r2SCAN+U run on kusachiite (Bi2CuO4) finished: bulk modulus = 61 GPa
hybrid DFT (HSE06) run on Sc2GeTe4 in C2/m, monoclinic finished: computed least direct gap = 1.27 eV
DFT (r2SCAN) run on Heusler Ni2MnSb in Fm-3m, cubic, (110) face finished: work function = 4.4 eV
DFT (r2SCAN) run on Sc3Te2 in Pnma finished: shear modulus = 45 GPa, Young's modulus = 113 GPa
DFT (r2SCAN) run on FeSbTe in P2_1/c, monoclinic, ISPIN = 1 finished: density = 8.29 g/cm³, cohesive energy = 3.13 eV/atom; vs observed: FeSbTe (arsenopyrite type, P21/c): density = 7.97 g/cm³ (298 K, X-ray density)
DFT (r2SCAN) run on Fe6AlGe in P4/mmm, tetragonal finished: formation energy = -0.1 eV per atom
diffusion Monte Carlo on cohesion (with LDA's fixed nodes) run on AlSe in R3m finished: cohesive energy by diffusion Monte Carlo = 3.92 eV per atom
DFT (r2SCAN) run on IrSi2 in Fm-3m, cubic, (111) face finished: work function = 5.1 eV
DFT (r2SCAN) run on GaIr2O6 in P4_2/mnm, tetragonal finished: shear modulus = 111 GPa, Young's modulus = 292 GPa
the RPA on the volume (on r2SCAN's orbitals) run on Y3GaO6 in Cmc2_1, orthorhombic finished: volume by the RPA = 13.15 Å³ per atom
DFT (r2SCAN) run on D8₈ Mn5Si3 finished: volume = 13 Å³ per atom; vs observed: volume = 12.44 Å³/atom (diffraction)
derived from our DFT code (r2SCAN) and from the RPA on formation and cohesion (on r2SCAN's orbitals) run on FeB-type HfSi in Pnma, orthorhombic finished: heat of formation per volume by the RPA = 7.03 kJ/cm³
diffusion Monte Carlo on cohesion (with LDA's fixed nodes) run on BaSi7N10 in Pc finished: cohesive energy by diffusion Monte Carlo = 5.96 eV per atom
hybrid DFT (HSE06) run on Na2Se in P6_3/mmc, hexagonal finished: computed least direct gap = 2.04 eV
DFT (r2SCAN) run on Ti4TaB6 in Amm2, orthorhombic finished: volume = 10 Å³ per atom
derived from ABINIT (r2SCAN) and from the RPA on the volume (on r2SCAN's orbitals) run on Li3Rh2Sn3 in R3m finished: shrinkage by the RPA = 2.0 %
DFT (r2SCAN) run on MnFe3Al in P21/c, (12-3) surface finished: work function = 4.6 eV
DFT (PBEsol) run on Cu3Se2 in P-421m finished: magnetic moment = 0.0 μB per atom
DFT (r2SCAN) run on Cu3Sn in P6_3/mmc, hexagonal finished: magnetic moment = 0.0 μB per atom
r2SCAN+rVV10 run on Cd5Te4S in R3m, rhombohedral, (11-23) face finished: surface energy = 0.4 J/m²
derived from the RPA on the spins' coupling (on r2SCAN+U's orbitals) run on Ca6Co3RuO12 in R32, rhombohedral finished: lead of the best antiparallel order over parallel spins by the RPA = 6.4 meV per magnetic atom
r2SCAN+U run on BiMnVO5 in P-1, triclinic finished: density = 5.80 g/cm³, energy above competing phases = -20 meV/atom
r2SCAN+rVV10 run on LiPF6 in R-3 finished: density = 3.09 g/cm³, energy above competing phases = -80 meV/atom, cohesive energy = 4.31 eV/atom; vs observed: density = 2.84 g/cm³
DFT (r2SCAN) run on Hg2Ge2As3P in C2, monoclinic, (310) face finished: surface energy = 0.5 J/m²
DFT (r2SCAN) run on LiAlGeS4 in I-4, tetragonal finished: shear modulus = 21 GPa, Young's modulus = 52 GPa
r2SCAN+rVV10 run on Rb2TeSe4 in C2/m, monoclinic finished: bulk modulus = 21 GPa
DFT (r2SCAN) run on Sc2RuAu in Fm-3m, cubic finished: density = 9.11 g/cm³, energy above competing phases = 86 meV/atom, cohesive energy = 5.15 eV/atom, states at Fermi level = 0.54 per eV per atom
DFT (r2SCAN) run on NaPt3O6 in Cmmm, orthorhombic finished: computed band gap = 0.0 eV
DFT (r2SCAN) run on Mn3FeS6 in R-3 finished: magnetic moment = 0.7 μB per atom
a test of r2SCAN+U's magnetic order (no splitting calculated) run on CuCrTeO6 in P4_2nm, tetragonal (remark: not an altermagnet) finished: mean altermagnetic splitting in HSE06 = 0.000 eV
DFT (r2SCAN) run on PdTe5 in P-3m1, trigonal finished: density = 7.19 g/cm³, energy above competing phases = 67 meV/atom, cohesive energy = 2.68 eV/atom, states at Fermi level = 0.39 per eV per atom
hybrid DFT (HSE06) run on AlSI in Pca2_1, orthorhombic finished: computed least direct gap = 4.21 eV